First-principles data

In in I4/mmm by PET-OMAD-S (machine-learned potential) (remark: doubtful: it relaxed to a cell whose proportions differ from the given one's by over 8%) -> stiffness matrix element C44 13.24 GPa, Hill-averaged Poisson ratio 0.436, longitudinal sound velocity v_l (polycrystalline) 2.574 km/s, polycrystalline transverse sound velocity 0.865 km/s, Debye temperature (elastic) 99.43 K; vs experiment: C44 = 6.51 GPa (single crystal, 300 K), Poisson's ratio = 0.45 (cast), longitudinal speed of sound = 2.56 km/s (polycrystal, 293 K), transverse speed of sound = 710 m/s, or 0.71 km/s (A6 (tetragonal)), Debye temperature = 108 K (tetragonal, 0 K, calorimetric)
rock salt NaF by PBEsol -> longitudinal sound velocity v_l (polycrystalline) 5.745 km/s, polycrystalline transverse sound velocity 3.383 km/s, Debye temperature (elastic) 482.3 K; vs experiment: longitudinal speed of sound = 5.67 km/s (298 K), transverse speed of sound = 3.33 km/s (cubic, single crystal, 298 K), Debye temperature = 491 K
BaCu2S2 in I4/mmm, +3% biaxial strain in the (001) plane, other dimensions held by PBE -> ΔE vs. the undeformed cell 14.80 meV atom⁻¹, mean in-plane normal stress in the tension-positive convention 3.896 GPa
B2NP in P-4m2, -1% biaxial strain in the (001) plane by LDA (remark: doubtful) -> CBM effective mass 0.32 m₀
Nb, at 12 GPa by EAM (force field) -> atomic volume 17 Å³ per atom; vs experiment: Nb (Im-3m) at ambient pressure: volume = 18.56 Å³/atom (diffraction)
CaIn2 in P63/mmc by PBE -> atomic volume 28 Å³ per atom
cuprite (Cu2O), +1% biaxial strain in the (001) plane, other dimensions held by RPBE -> harmonic average of the effective mass of holes over crystal directions 0.393 m₀; vs experiment: unstrained Cu2O (Pn-3m): hole mass = 0.58 m_e (cyclotron resonance)
CsCaH3 in Pm-3m by PBEsol0 -> computed energy band gap 4.8 eV
ordered Cd0.5Zn0.5S in P-4m2 by PBE+D3(BJ) -> computed energy band gap 1.6 eV
ScInYN3 in P3m1 by PBEsol -> atomic volume 13 Å³ per atom
ordered HgSe0.5Te0.5 in R3m, on the lattice of Cd2SeTe by PBEsol -> ⟨d_NN⟩ 2.683 angstrom, ⟨d⟩ from the Hg site to its 4 NNs 2.727 angstrom
cassiterite (SnO2) by PBE+D3(BJ) -> atomic volume 12 Å³ per atom; vs experiment: volume = 11.92 Å³/atom (diffraction)
CuAl in P4/mmm by PBEsol -> atomic volume 13 Å³ per atom; vs experiment: CuAl (C2/m): volume = 14.03 Å³/atom (diffraction)
WC-type MoP, at 4 GPa by AM05 -> density of states within about 0.2 eV of the Fermi energy 0.366 states/eV per atom, average band velocity magnitude at E_F 6.549 10⁵ m/s, direction-averaged Drude plasma frequency 5.696 eV, ħω_p,ab 5.383 eV, intraband plasma frequency ω_p (E ∥ c) 6.273 eV, directionally averaged resistivity–mean free path product 10.89 10⁻¹⁶ Ω m²
CsCl-type ScRu by PET-OMAD-S (machine-learned potential) -> shear modulus (VRH average) 48.80 GPa, VRH Young's modulus 131.3 GPa, stiffness matrix element C11 227.2 GPa, stiffness matrix element C12 98.07 GPa, stiffness matrix element C44 40.43 GPa, Hill-averaged Poisson ratio 0.345; vs experiment: Young's modulus = 155 GPa (B2)
NbSiC2 in P-4m2 by PBEsol -> stiffness matrix element C13 152.6 GPa, stiffness matrix element C33 313.3 GPa, stiffness matrix element C44 52.77 GPa, direction-averaged Drude plasma frequency 4.638 eV, ħω_p,ab 5.002 eV, intraband plasma frequency ω_p (E ∥ c) 3.807 eV
NaMgAs in P4/nmm, -2% biaxial strain in the (001) plane by GW (G0W0 from PBE) -> computed minimum direct band gap 1.954 eV
Ca2NH in R-3m by LDA -> atomic volume 15 Å³ per atom; vs experiment: Ca2NH (Fd-3m): volume = 16.28 Å³/atom (293 K, diffraction)
BaAlGeH in P3m1, +1.6% uniaxial strain along [0001] by PBE0@PBE -> computed minimum direct band gap 2.163 eV
H-phase Ti2CS, +1% biaxial strain in the (0001) plane by PBEsol -> strain along the (0001) plane normal -0.584 %
LaH in P63/mmc by LDA (VWN) -> density of states within about 0.2 eV of the Fermi energy 0.681 states/eV per atom, average band velocity magnitude at E_F 3.310 10⁵ m/s
calcite (CaCO3) by HSE06@PBE -> computed minimum direct band gap 7.397 eV
fluorite-type PbF2 by PBEsol (remark: doubtful) -> harmonic average of the effective mass of holes over crystal directions 4.838 m₀
B19 TiPt in Pmma by TPSS -> computed energy band gap 0.0 eV
hexagonal WC in P-6m2, +2.4% uniaxial strain along [0001] by MACE-MPA-0 (machine-learned potential) -> ΔE vs. the undeformed cell 14.26 meV atom⁻¹, uniaxial stress σ (positive in tension) 18.88 GPa
AlAs, +4.5% uniaxial strain along [001] by LDA -> softest optical mode frequency at q = 0 (negative if unstable) 352.4 cm^-1
SrSi2 in I41/amd, on the lattice of LaSi2 by PBEsol -> density of states within about 0.2 eV of the Fermi energy 0.258 states/eV per atom
beta-Li3Sb, -2.25% uniaxial strain along [111], other dimensions held by PBE -> computed energy band gap 0.6 eV; vs experiment: unstrained Li3Sb (β, Fm-3m): band gap = 1.25 eV
LaRhSi3 in I4mm by PET-OMat-S (machine-learned potential) -> E_f -0.8 eV per atom
PtS in P42/mmc, -1% biaxial strain in the (001) plane by PBEsol on HSE06 bands + spin-orbit coupling -> directionally averaged electron mobility at 300 K 380.2 cm²/Vs, average in-plane electron mobility at 300 K (strain plane) 251.9 cm²/Vs, electron mobility perpendicular to the strained plane at 300 K 637.0 cm²/Vs
CuAu-I ordered In0.5Ga0.5As in P-4m2 by PBEsol -> atomic volume 25 Å³ per atom
HfTaC2 in P4/mmm by PBE -> atomic volume 12 Å³ per atom